CaMn₂Bi₂ (P2₁/m); HSE; calculated minimum vertical gap between the valence and conduction bands 0.55 eV
HgCd₇Zn₈Te₁₂Se₄ (P1); HSEsol; calculated band-gap energy 1.56 eV
Ca₂OSe (P4/nmm); HSE; calculated band-gap energy 3.49 eV
Pd7Te (Fm-3m), (111) surface; RPBE; H adsorption energy (RPBE) -0.43 eV; ΔE_OOH* (RPBE) 4.044 eV; DFT-RPBE adsorption energy of atomic hydrogen minus that of OOH -4.47 eV
Nd₃TaO₇ (C222₁), Ca incorporated on the Nd sublattice (CaNd); derived from HSE06, and from the study of a defect (r2SCAN, against HSE06's band edges, with one trapped carrier's self-interaction removed) (remark: 4f levels left out); distance from the dopant's acceptor transition level to the nearer of the VBM and CBM 0.89 eV
LaCO (C2/m); r2SCAN+rVV10; enthalpy of formation -2.15 eV atom⁻¹; vs experimental value: formation enthalpy = -1339 kJ/mol for La2O2C2 (CO equilibrium pressure over La2O3 + C)
LaY7Pd40Sn8 (I4/mmm); r²SCAN; K0 134 GPa
sulvanite Cu3NbTe4 (P-43m), start: HSE06; GW (G₀W₀@HSE06); calculated band-gap energy 1.62 eV